Calculated properties

## ordered KTa0.5Nb0.5O3 (space group Imm2), +2% biaxial strain in the (010) plane, other dimensions held
r²SCAN+rVV10 results
calculated band gap: 2.74 eV
experimental value: unstrained KTa0.5Nb0.5O3 (alloy): band gap 3.6 eV

## Ta2Re2S7Se (space group P3m1)
rVV10 results
lowest optical phonon frequency at Γ (imaginary shown as negative): 14.78 cm-1

## ZB indium(III) phosphide, -1% biaxial strain in the (110) plane
GGA-PBEsol results
remark: without LO-TO splitting
highest optical phonon frequency at Γ: 302 cm-1
experimental value: unstrained InP (zincblende, F-43m): highest zone-centre phonon 308.2 cm⁻¹ (4.2 K, quoted from earlier work)

## Na2S2Se2SnZr (space group P2/m)
BEEF-vdW results
average volume per atom: 24.2 Å3/atom

## monoclinic NiP2 (space group C2/c), +3% biaxial strain in the (010) plane, other dimensions held
M06-SX results
remark: doubtful: the k-points may have missed a band edge, or a crossing of bands
calculated band gap: 1.43 eV
experimental value: unstrained NiP2 (C2/c): band gap 0.73 eV (optical absorption edge at room temperature)

## Cu2ZnSnS2Te2 (space group Fmm2), at 4 GPa
HSE results
calculated direct band gap: 0.600 eV

## AlO6Sc3 (space group R3)
DD-r²SCANH results
calculated band gap: 7.29 eV

## SrRu2As2 (space group I4/mmm)
GGA-PBEsol results
density of states N(E) averaged over approximately EF ± 0.2 eV: 0.341 states/eV per atom

## zinc hexafluorotitanate (space group Fm-3m), -1.5% biaxial strain in the (001) plane
GGA-PBEsol results
static k value: 8.7

## rubidium tetrafluorozincate (space group I4/mmm), on the lattice of Rb2CdF4
MACE-MPA-0 (machine-learned potential) results
remark: without LO-TO splitting
highest optical phonon frequency at Γ: 386 cm-1

## Ba2CuNiGe6 (space group Amm2)
GGA-PBEsol results
enthalpy of formation: -0.48 eV atom⁻¹

## ordered CoPSe0.5S0.5 (space group P21)
HLE16 results
remark: doubtful
electron band mass: 3.45 m_0

## Ca3BSbO3 (space group P63/mmc)
MACE-MPA-0+D3(BJ) (machine-learned potential) results
c44: 32.56 GPa
Hill-averaged Poisson ratio: 0.245
speed of sound (longitudinal, polycrystalline): 5.901 km/s
isotropic aggregate VS: 3.429 km/s
elastic-constant Debye temperature TD: 434.7 K

## zinc silicon nitride (space group R-3m)
r²SCAN results
enthalpy of formation: -0.48 eV atom⁻¹

## CsLiSe (space group P4/nmm)
GGA-PBEsol results
⟨ε∞⟩: 4.597
static refractive index n(0) averaged over directions: 2.144
extraordinary minus ordinary refractive index: -0.074

## OPd2S (space group Fmmm)
DFT-LDA results
enthalpy of formation: -0.51 eV atom⁻¹

## ordered Ca0.25Sr0.75S (space group P4/mmm)
GGA-PBEsol results
hole effective mass (harmonic mean over directions): 0.491 m_0
G_Hill: 35.81 GPa
Hill-averaged Young's modulus: 88.22 GPa
c11: 99.54 GPa
c12: 45.23 GPa

## Ca4Cl5Sb (space group Immm)
GGA-PBEsol results
enthalpy of formation: -2.07 eV atom⁻¹

## Ag2Cl6CsY (space group R-3)
SevenNet-l3i5 (machine-learned potential) results
c44: 3.40 GPa
Hill-averaged Poisson ratio: 0.366
speed of sound (longitudinal, polycrystalline): 2.435 km/s
isotropic aggregate VS: 1.120 km/s
elastic-constant Debye temperature TD: 114.5 K

## AgPtSc2 (space group P4/mmm), on the lattice of Sc2NiAg
r²SCAN+SOC results
density of states N(E) averaged over approximately EF ± 0.2 eV: 0.620 states/eV per atom

## AlGaSSe2 (space group Cc)
DFT-LDA results
calculated direct band gap: 1.996 eV

## IrN2RhSr2 (space group Pmmm)
SCAN+rVV10 results
calculated band gap: 0.00 eV

## potassium hexafluoroosmate(V) (space group R-3m)
HSE12 results
remark: without LO-TO splitting
highest optical phonon frequency at Γ: 707 cm-1

## SSr3Te2 (space group P-3m1)
GGA-PBEsol results
remark: without LO-TO splitting
highest optical phonon frequency at Γ: 206 cm-1